DFT results

TiSnO4 (Pmn21) / HSEsol / computed widest gap near the Fermi level: 3.367 eV / computed gap between filled and empty levels: 3.367 eV
2H ε-gallium monoselenide, Ga-site Fe (site 2 of 2), 1 in 16 / PBE+D3(BJ) / net spin moment of the cell: 3.001 μB / largest spin moment on one atom: 2.820 μB
L12 TiNi$_3$ / DFT-PBE / formation energy: -0.5 eV per atom [expt.: TiNi3 (P63/mmc): formation enthalpy -169 kJ/mol (by direct synthesis calorimetry)]
RuNiSi$_2$ (#123) / PET-OMat-S (machine-learned potential) / lowest optical phonon at the zone centre (negative if imaginary): 108.3 cm⁻¹
cubic SrTiO3 (Pm-3m), Ba substituting for Sr, 1 in 8 / DFT-PBEsol / substitution energy: 0.3 eV
WRuO$_4$ (#65), (100) face, 10.1 Å film / RPBE / computed band gap: 0.0 eV
TiSiN$_2$O (#9) / rVV10+U (remark: doubtful) / hole mass (harmonic mean over directions): 2.625 m_e
NaNbCl6 (P21/c), sheet, 2 layers / DFT-PBE / computed band gap: 2.2 eV
silicon(IV) oxide (#82), (110) face, 12.5 Å film / DFT-PBE / ionization potential: 8.1 eV [expt.: SiO2 (amorphous): ionisation energy 9.4 eV]
InGaS$_3$ (#155), neutral Li interstitial defect, 30-atom cell / DFT-PBEsol / largest shift of a host atom: 0.337 Å
YSc3Al2N6 (Pm) / DFT (r2SCAN) / hole mass (harmonic mean over directions): 0.498 m_e / energy of mixing from YSc5N6 and YAl5N6 in the P2/m structure: 82.11 meV/atom
Hf$_3$ZrO$_8$ (#1) / TPSS (remark: doubtful: it includes the strain energy of another functional's geometry) / energy of mixing from HfO2 and ZrO2 in the Pca21 structure: 0.383 meV/atom
VCoSi (F-43m), Sn substituting for Si, 1 in 8 / DFT-PBE / substitution energy: 1.7 eV
double perovskite Sr$_2$ZnMoO$_6$ (#87), neutral Sr-site vacancy, 30-atom cell / DFT (r2SCAN) (remark: doubtful) / net spin moment of the cell: 2 μB / largest spin moment on one atom: 0.378 μB
reidite (zirconium(IV) silicate) (#88), (001) face, 5.3 Å film / DFT (LDA) / electron affinity: 3.7 eV
WSiC$_2$ (#160), (11-20) face, 6.2 Å film / rev-vdW-DF2 / electron affinity: 4.8 eV